Simulation summary

Compound; Symmetry; System; measured; Method; Remark; Result
CuScSSe; Pmm2; -; -; HSE03; -; calculated band gap 1.97 eV
LaRh2InPb intermetallic; I4mm, no. 107; -; -; LAK; doubtful: it includes the strain energy of another functional's geometry; formation energy -0.42 eV per atom
Nb2O5 (niobium oxide); Pmmn, no. 59; -1.2% biaxial strain in the (001) plane; unstrained Nb2O5 (C2/c): volume = 11.91 Å³/atom (diffraction); SevenNet-l3i5 (machine-learned potential); -; volume 14.5 Å³ per atom
cuprite (Cu2O); -; -; volume = 12.96 Å³/atom (diffraction); revPBE+D3; -; volume 13.3 Å³ per atom
diamond cubic Si; Fd-3m; -; volume = 20.02 Å³/atom (300 K, diffraction); GGA-PBEsol; -; volume 20.0 Å³ per atom
HfPtS2Te2; -; sheet; -; GGA-PBE; doubtful; density of states within about 0.2 eV of the Fermi level 0.271 states/eV per atom
BiInSeTe2; -; sheet; -; GGA-PBE; -; formation energy -0.30 eV per atom
Pb2SnTiO6 (lead tin titanium oxide); P4mm, no. 99; +1.2% uniaxial strain along [110]; -; PET-MAD-S 1.6 (machine-learned potential); -; volume 13.3 Å³ per atom
CdPbO2; P4mm; at 1.5 GPa; -; rev-vdW-DF2; -; "lattice constant a 4.251 Å; lattice constant c 3.750 Å; density 8.615 g/cm³; mean distance to the nearest neighbour 2.263 Å; shortest distance from Cd to its first shell of neighbours 2.215 Å; longest distance from Cd to its first shell of neighbours 2.215 Å"
Sc5YN6; P2/m; -; -; SevenNet-l3i5+D3(BJ) (machine-learned potential); -; volume 11.8 Å³ per atom
Li5Mn3P4O16; Pm, no. 6; -; -; r²SCAN; -; largest spin moment on one atom 4.500 μB
SnSiGeO6; P1; -; -; HSE06@PBE; -; calculated smallest direct gap 5.045 eV
LiNbO3 (lithium niobium oxide); C2/m, no. 12; -; LiNbO3 (R3c): formation enthalpy = -1338 kJ/mol, or -2.774 eV/atom; GGA-PBE; -; formation energy -2.54 eV per atom
NaSb; P4/mmm; -; NaSb (P21/c): volume = 29.80 Å³/atom (diffraction); GGA-PBEsol; -; volume 25.2 Å³ per atom
InSn2N (indium tin nitride); P63/mmc, no. 194; -; -; MACE-MPA-0 (machine-learned potential); -; volume 21.8 Å³ per atom
Mn6O (manganese oxide); P-31m, no. 162; +1% uniaxial strain along [0001]; -; GGA-PBEsol; -; "lattice constant a 4.480 Å; lattice constant c 3.962 Å; density 8.332 g/cm³; mean distance to the nearest neighbour 1.920 Å; shortest distance from O to its first shell of neighbours 1.920 Å; longest distance from O to its first shell of neighbours 1.920 Å"
2H-WSe2; P63/mmc, no. 194; at 1 GPa; WSe2 (2H, P63/mmc) at ambient pressure: smallest direct gap = 1.73 eV; GFN1-xTB (tight binding); -; calculated smallest direct gap 2.013 eV
CsSbP2O8; P-3, no. 147; +1.6% uniaxial strain along [0001]; -; HSE06@PBE; -; calculated band gap 5.10 eV
Ag2GaAlS4; Fmm2; -; -; PET-MAD-S 1.6 (machine-learned potential); -; energy relative to the I-4 order 28.14 meV/atom
BaCaH4; Pmn21; on the lattice of SrCaH4; -; HSE; -; calculated band gap 2.83 eV
TiNbRu2 intermetallic; P4/mmm, no. 123; -; -; MACE-MPA-0 (machine-learned potential); -; lowest optical phonon at the zone centre (negative if imaginary) 108.0 cm⁻¹
ordered In0.75Al0.25P; R3m, no. 160; -; -; GGA-PBEsol; -; volume 24.1 Å³ per atom
MgSnO2; P4mm; -; -; rev-vdW-DF2; -; volume 16.5 Å³ per atom
LuScO3 (lutetium scandium oxide); R3m, no. 160; +3% uniaxial strain along [0001]; -; GGA-PBEsol; -; lowest optical phonon at the zone centre (negative if imaginary) 115.0 cm⁻¹
ordered Zn0.75Cd0.25O; Cmm2, no. 35; -; -; rev-vdW-DF2; -; formation energy -1.15 eV per atom
Pb3HgS2Se2; Cm, no. 8; -; -; GGA-PBE; -; hole mass (harmonic mean over directions) 0.523 m_e
HfSiN2O; P21, no. 4; on the lattice of GeSiN2O; -; GGA-PBE; -; "mean distance to the nearest neighbour 1.729 Å; mean distance from the Hf site to its 4 nearest neighbours 2.006 Å"
Ruddlesden-Popper Sr2SnO4; I4/mmm, no. 139; +0.8% biaxial strain in the (110) plane; -; r²SCAN; -; "energy relative to the unstrained cell 1.258 meV/atom; mean in-plane stress, positive in tension 1.889 GPa"
FeCo2MnNi4; P-4m2; -; -; GGA-PBEsol; -; formation energy -0.04 eV per atom
NaHSeO4; P21/c; -; -; SCAN; -; mean electron effective mass 0.63 electron masses
W3Mo4 intermetallic; Fmmm, no. 69; +1.6% biaxial strain in the (001) plane; -; revTPSS; -; density of states within about 0.2 eV of the Fermi level 0.552 states/eV per atom
ordered Cd0.25Zn0.75Se; R3m, no. 160; -; -; GGA-PBE; -; "density 5.159 g/cm³; mean distance to the nearest neighbour 2.504 Å; lattice constant a 4.132 Å; lattice constant c 40.78 Å; mean distance from the Se site to its 4 nearest neighbours 2.539 Å"